Simulation summary

Task: estimate the MACE-MPA-0 (machine-learned potential) result for In₄As₂NP in Cm (under uniaxial strain of +3% in the [001] direction, other dimensions fixed) (remark: without LO-TO splitting).
Answer: top optical phonon 416 cm⁻¹

Task: estimate the r²SCAN+D3(BJ) result for MoNb₅N₆ in P6̄2m.
Answer: density of states within about 0.4 eV of the Fermi level 0.190 states/eV per atom

Q: What does DFT (LDA) give for Cs₃Au₂I in Immm (remark: doubtful)?
A: The hole mass (harmonic mean over directions) is 0.783 m_e.

Q: What does DFT (LDA) give for V₃N in P6₃22?
A: The density of states within about 0.2 eV of the Fermi level is 1.135 states/eV per atom.

Task: estimate the PET-OMAD-S (machine-learned potential) result for CdZnHg2Se3Te in Cm.
Answer: transverse speed of sound in a polycrystal 1.520 km/s and elastic Debye temperature 166.9 K

Q: What does DFT-PBEsol give for KMg₄Sb₃ in R3̄m (remark: doubtful)?
A: The mean electronic relative permittivity is 9.294, the mean lattice thermal conductivity at 300 K is 2.287 W/(m K), the lattice thermal conductivity across the c axis at 300 K is 2.840 W/(m K), the lattice thermal conductivity along the c axis at 300 K is 1.182 W/(m K), the mean lattice thermal conductivity at 300 K with a single isotope of each element is 2.303 W/(m K) and the long-wavelength refractive index (mean over directions) is 3.049.

Task: estimate the mBEEF result for Ti₂S in P6₃/mmc.
Answer: density of states within about 0.2 eV of the Fermi level 0.733 states/eV per atom

Q: What does DFT-PBEsol give for NaInSe₂ in P3̄m1?
A: The computed band gap is 1.01 eV.

Q: What does SCAN+rVV10 give for CdHgS₂ in C2 (remark: doubtful: it includes the strain energy of another functional's geometry)?
A: The energy of mixing from HgS and CdS in the P3221 structure is 23.04 meV/atom.

Q: What does DFT-PBEsol give for V₂B₃ in Cmcm (biaxial ε_∥ = +2%, (001) plane)?
A: The volume is 8.4 Å³ per atom.
In the lab, unstrained V2B3 (Cmcm) shows a volume of 8.41 Å³/atom (diffraction).

Task: estimate the HISS result for NbWGe₂Si₂ in C2/m.
Answer: density of states within about 0.2 eV of the Fermi level 0.211 states/eV per atom

Task: estimate the SevenNet-l3i5 (machine-learned potential) result for TiNbAl₆ in C2/m.
Answer: lowest optical phonon at the zone centre (negative if imaginary) 131.0 cm⁻¹

Q: What does WC give for Au₂HgSnS₃Te in Cm?
A: The density of states within about 0.2 eV of the Fermi level is 0.114 states/eV per atom.

Q: What does rVV10 give for H₂InCl₅ in P1 (remark: without LO-TO splitting)?
A: The top optical phonon is 2600 cm⁻¹.

Q: What does DFT (r2SCAN) give for Sr2Cu2InSi in P4mm?
A: The energy of formation is -0.31 eV per atom.

Task: estimate the OFR2 result for FeNi₂HgN in P4/mmm.
Answer: volume 11.5 Å³ per atom